SrSnSe2 [P4/mmm] was studied in LDA (remark: doubtful: the cell and its end members may not have kept one structure), where its mixing enthalpy with respect to Fm3̄m SnSe and Fm3̄m SrSe equals 23.61 meV per atom. ScRhTe [F-43m] (+2.25% biaxial strain in the (001) plane) was studied in HSE06, where its calculated direct band gap equals 0.799 eV, its strain energy equals 12.29 meV per atom and its average in-plane stress (tensile positive) equals 4.199 GPa. Si3As4 [Fd-3m] was studied in PBEsol, where its density of states within about 0.4 eV of the Fermi energy equals 0.448 states/eV per atom. SnSi₂ [I4₁/amd] (-0.8% biaxial strain in the (110) plane) was studied in PBEsol on HSE06 bands + spin-orbit coupling, where its electron drift mobility at 300 K, perpendicular to the strain plane equals 1728 cm²/(V s), its one-third of the trace of the hole mobility tensor at 300 K equals 4142 cm²/(V s), its mean μp within the strained plane at T = 300 K equals 4344 cm²/(V s) and its hole mobility perpendicular to the strained plane at 300 K equals 3740 cm²/(V s). Within PBEsol, hexagonal-diamond Ge [P63/mmc] is found to have a cell volume per atom of 22.8 A^3/atom. Experiment gives Ge (Fd-3m) a volume of 22.64 Å³/atom (298 K, diffraction). BaZrAs2 [P63/mmc] was studied in MS-PBEl, where its formation energy from the elements equals -1.16 eV per atom. Zr4CN3 [Cmmm] was studied in PET-OMAD-S (machine-learned potential) (remark: without LO-TO splitting), where its highest optical phonon frequency at Γ equals 604 cm⁻¹. ZrTiW₂Si₂ [P4mm] was studied in PBEsol, where its density of states within about 0.2 eV of the Fermi energy equals 0.631 states/eV per atom. VZn₃Cu₂ [P4/mmm] was studied in HISS+SOC, where its calculated bandgap energy equals 0.00 eV. Al2AsBi [C222] was studied in TPSSh, where its calculated direct band gap equals 1.179 eV. Within SCAN, τ-manganese aluminum is found to have a total magnetic moment per atom of 1.34 μB/atom. B3 aluminium antimonide (+0.75% biaxial strain in the (110) plane) was studied in r2SCAN, where its density equals 4.147 g cm⁻³, its average nearest-neighbor distance equals 2.680 Å, its d_min(Sb–first shell) equals 2.680 Å, its maximum distance from Sb to its first-shell neighbors equals 2.689 Å and its out-of-plane strain normal to (110) equals -0.433 %. When unstrained AlSb (sphalerite, F-43m) is measured, the density is 4.218 g/cm³. CaSn₄Se₃S₂ [Cm] was studied in r2SCAN, where its frequency of the lowest Γ-point optical mode (negative values denote imaginary frequencies) equals -106.2 cm⁻¹. Li₃Cl₂At [Imm2] was studied in HISS, where its calculated bandgap energy equals 4.54 eV. Within mBJ, MgGe₃O₄ [I4mm] is found to have an electron effective mass m* of 0.46 mₑ. Mo₄IrPt₃ [Amm2] was studied in PET-OMat-S (machine-learned potential) (remark: without LO-TO splitting), where its highest optical phonon frequency at Γ equals 240 cm⁻¹. Within PET-MAD-S 1.6 (machine-learned potential), Cd₃HgZn₂Te₆ [Cm] (+2% biaxial strain in the (100) plane) is found to have a cell volume per atom of 33.3 A^3/atom. RhNiCu [P4mm] was studied in vdW-DF-cx (remark: doubtful: it includes the strain energy of another functional's geometry), where its formation energy from the elements equals 0.11 eV per atom. AgBi₃S₆ [P1̄] (-1.6% uniaxial strain along [010]) was studied in r2SCAN, where its cell volume per atom equals 24.8 A^3/atom. WC-type molybdenum monophosphide (-1.5% biaxial strain in the (11-20) plane) was studied in LDA, where its frequency of the lowest Γ-point optical mode (negative values denote imaginary frequencies) equals 432.0 cm⁻¹. Cd₂YSi₂ [I4/mmm] was studied in PBEsol, where its cell volume per atom equals 20.0 A^3/atom. Within PET-OMat-S (machine-learned potential), Na₂CdCl₄ [Cmmm] is found to have a formation energy from the elements of -1.68 eV per atom. Within WC, MnRuNiAl [F4̄3m] is found to have a total magnetic moment per atom of 0.99 μB/atom. HfV₂Rh₉ [P3̄m1] (-0.8% biaxial strain in the (0001) plane) was studied in r2SCAN, where its unit cell dimension a equals 5.365 Å, its unit-cell edge length c equals 6.643 Å, its density equals 12.10 g cm⁻³, its average nearest-neighbor distance equals 2.654 Å, its d_min(V–first shell) equals 2.665 Å and its maximum distance from V to its first-shell neighbors equals 2.684 Å.